First-principles data

crystal & symmetry & system & functional & calculated E$_{gap}$ [eV] & experiment \\
\hline
cubic yttrium(III) oxide & - & - & DFT-HSE06 & 5.7 & band gap 5.6 eV (cubic) \\
trigonal ordered W$_{0.5}$Mo$_{0.5}$SSe & P3m1, #156 & - & HSEsol & 1.2 & W0.5Mo0.5SSe (alloy, P63/mmc): optical gap 1.74 eV (nanostructure, UV-Vis absorbance) \\
tetragonal NiCuAl$_{2}$ & P4/mmm, #123 & under biaxial strain of -2% in the (001) plane & revPBE & 0.0 & - \\
Y2InGaO6 & R3 & - & DFT-HSE06 & 4.5 & - \\
monoclinic ordered K$_{0.5}$Li$_{0.5}$NbO$_{3}$ & C2, #5 & - & HSE06@PBE & 5.6 & - \\
orthorhombic PHF$_{2}$ & P2$_{1}$2$_{1}$2$_{1}$, #19 & - & PBE0@PBE & 4.9 & - \\
monoclinic ScInGaN$_{3}$ & C2/c, #15 & - & HSEsol & 2.6 & - \\
AlN & Fm-3m & - & DFT-HSE06 & 5.7 & AlN (hexagonal, P63mc): band gap 6.28 eV (0 K) \\
monoclinic Ce$_{3}$ZrO$_{8}$ & C2/m, #12 & under biaxial strain of +0.75% in the (100) plane & DFT-PBEsol & 2.0 & - \\
orthorhombic MgHgZnTe$_{3}$ & Imm2, #44 & +2% [010] uniaxial strain, lateral dimensions fixed & DFT (LDA) & 0.6 & - \\
α-quartz SiO2 & P3221 & -1.2% biaxial strain in the (10-10) plane & vdW-DF-cx & 5.8 & unstrained SiO2 (quartz, P3121): band gap 9.0 eV (approximate) \\
Pt2GeSi & P21/m & +2.25% shear strain between [010] and [001] & DFT-PBE & 0.0 & - \\
tetragonal ordered Mo$_{0.5}$W$_{0.5}$O$_{3}$ & P4mm, #99 & under biaxial strain of +2.25% in the (001) plane & HSE06@PBE & 1.8 & - \\
trigonal ordered AlTe$_{0.25}$Se$_{0.5}$S$_{0.25}$ & P3m1, #156 & under biaxial strain of +0.75% in the (0001) plane & PBE0 & 2.2 & - \\
rhombohedral ZrSi$_{3}$O$_{8}$ & R3m, #160 & lattice parameters set to GeSi$_{3}$O$_{8}$ values & DFT-HSE06 & 6.1 & - \\
InOCl & - & sheet & DFT-HSE06 & 4.3 & - \\